O$_{4}$SiSn in C222$_{1}$, #20, neutral Si vacancy defect ($\mathrm{Vac_{Si}}$), 24-atom supercell, referenced to the pure elements by WC (remark: doubtful: it includes the strain energy of another functional's geometry) => defect formation energy 13.18 eV
AlNbO4 in Cmmm, (100) surface, 9.5 Å film by DFT-r2SCAN (remark: doubtful: it includes the strain energy of another functional's geometry) => surface energy 2.49 J/m2
TiMoN2O2 in C2/m by MACE-MPA-0 (machine-learned potential) => bulk modulus 118 GPa
CoGeNiSi (001) in P2$_{1}$/m, #11, d$_{slab}$ = 11.7 Å by DFT-PBE => density of states within about 0.2 eV of the Fermi level 0.483 states/eV per atom
HfSe$_{2}$ in P-3m1, #164, Se-site N ($\mathrm{N_{Se}}$), doped at 1 in 18, biaxially strained by -1.5% in the (0001) plane by PBE+D3(BJ) => lattice constant a 3.660 Å, lattice constant c 6.103 Å, mean distance from the doped site to its 3 nearest neighbours 2.039 Å, change in volume per atom -0.183 %
Bi$_{2}$ClLaO$_{4}$ in P4/mmm, #123, neutral antisite La on the Bi sublattice ($\mathrm{La_{Bi}}$), 32-atom simulation cell by HSE06@PBE => theoretical widest gap near the Fermi level 2.753 eV, theoretical gap between filled and empty levels 2.753 eV; vs observed: undoped Bi2ClLaO4 (P21/c): band gap = 2.79 eV (powder, optical absorption edge)
AuNa$_{3}$ in Fm-3m, #225 by DFT-r2SCAN (remark: doubtful: the cell and its end members may not have kept one structure) => energy of mixing from Au and Na in the Im-3m structure -188.4 meV/atom
AsCu$_{2}$ (001) in P4/nmm, #129, d$_{slab}$ = 17.8 Å by PBEsol+D3(BJ) => density of states within about 0.2 eV of the Fermi level 0.412 states/eV per atom
Pb$_{2}$Rh (101) in I4/mcm, #140, d$_{slab}$ = 11.0 Å by DFT-r2SCAN => mean distance to the nearest neighbour 2.793 Å, distance between the film's outermost nuclei 9.489 Å, shortest distance between two atoms 2.677 Å
BrOV in Pmmn, #59, 2D slab, 1 monolayer by PBE+D3(BJ) => net moment 0.67 μB/atom
Al$_{5}$InN$_{6}$ in P31m, #157 by MACE-MPA-0 (machine-learned potential) => volume 11.4 Å³/atom
GePb$_{4}$Si (101) in P4/mmm, #123, d$_{slab}$ = 16.6 Å by PW91 => density of states within about 0.2 eV of the Fermi level 0.487 states/eV per atom
Al$_{4}$CuRh in I422, #97 by DFT-r2SCAN => density of states within about 0.4 eV of the Fermi level 0.378 states/eV per atom
Al$_{4}$AsGaP$_{4}$ in Cm, #8, P-site Si ($\mathrm{Si_{P}}$) (site 2 of 4), 1-in-12 replacement by PET-OMAD-S (machine-learned potential) => substitution energy 2.28 eV
Mo$_{3}$S$_{8}$W in Cm, #8 by PBE+D3(BJ) => hole mass (harmonic mean over directions) 0.680 m_e
Al$_{20}$Ca$_{6}$Cu$_{3}$Sn in Cmm2, #35 by AM05 => density of states within about 0.4 eV of the Fermi level 0.280 states/eV per atom
Li2O in Fm-3m, (110) surface, 14.7 Å film by PBE+D3(BJ) => electron affinity 1.03 eV
GaSc3O6 in R-3, neutral Sc vacancy (site 1 of 2), 40-atom cell by HSEsol => theoretical widest gap near the Fermi level 4.864 eV, theoretical gap between filled and empty levels 0.156 eV, net spin moment of the cell 3 μB, largest spin moment on one atom 0.350 μB
Ge$_{3}$V in Pm-3n, #223, neutral vanadium vacancy defect ($\mathrm{Va_{V}}$), 32-atom simulation cell by DFT-PBEsol => density of states within about 0.4 eV of the Fermi level 0.662 states/eV per atom, spin polarisation near the Fermi level -6.85 %, net spin moment of the cell 11.88 μB, largest spin moment on one atom 1.455 μB
Te$_{2}$W, 2D slab, in-plane strain ε$_{xx}$ = ε$_{yy}$ = -0.75% by DFT-PBE => electron affinity 3.45 eV
Ni$_{3}$Sn$_{4}$ (001) in C2/m, #12, d$_{slab}$ = 15.0 Å by DFT-PBE => density of states within about 0.2 eV of the Fermi level 0.559 states/eV per atom
Cd$_{4}$Li$_{8}$PdSn$_{3}$ in Pm-3m, #221 by DFT (LDA) (remark: doubtful: it includes the strain energy of another functional's geometry) => energy of formation -0.38 eV/atom
LaRhSi$_{3}$ (100) in I4mm, #107, d$_{slab}$ = 8.6 Å by SevenNet-0 (machine-learned potential) => surface energy 0.94 J/m2
IrPdGe in P4/nmm, neutral Ir vacancy, 24-atom cell, from the pure elements by RPBE (remark: doubtful: it includes the strain energy of another functional's geometry) => defect formation energy 0.24 eV
KSb$_{2}$ (010) in C2/m, #12, d$_{slab}$ = 8.4 Å by DFT-PBE => electron affinity 3.53 eV
TiSnS4 in C2/m, sheet, 2 layers by PBE+D3(BJ) => mean distance to the nearest neighbour 2.464 Å, height between the outermost atoms 8.626 Å, mean spacing of the layers 5.689 Å
Ge2SSe in Pmc21 by rev-vdW-DF2 => theoretical band gap 0.91 eV; vs observed: Ge2SSe (alloy, Pnma): band gap = 1.38 eV (polarised absorption and photoreflectance)
Zn5S4Se in R3m by SevenNet-l3i5+D3(BJ) (machine-learned potential) => shear modulus (Hill average) 27.45 GPa, Young's modulus (Hill average) 73.28 GPa, elastic constant C11 113.2 GPa, elastic constant C12 60.10 GPa, elastic constant C13 47.30 GPa, elastic constant C33 128.7 GPa
Sb, thin (0001)-oriented layer, ca. 15 Å thick by DFT-PBEsol => work function 4.25 eV
HfMoS$_{4}$Se$_{4}$W$_{2}$ in Pm, #6, 2D slab, 1 monolayer by PBE+D3(BJ) => density of states within about 0.2 eV of the Fermi level 0.402 states/eV per atom
GeN$_{2}$OSi (010) in Cm, #8, d$_{slab}$ = 7.5 Å by DFT-PBE => electron affinity 4.92 eV
AgCu2AuSn2 in I4mm, (100) surface, 6.2 Å film by DFT-PBEsol => surface energy 0.93 J/m2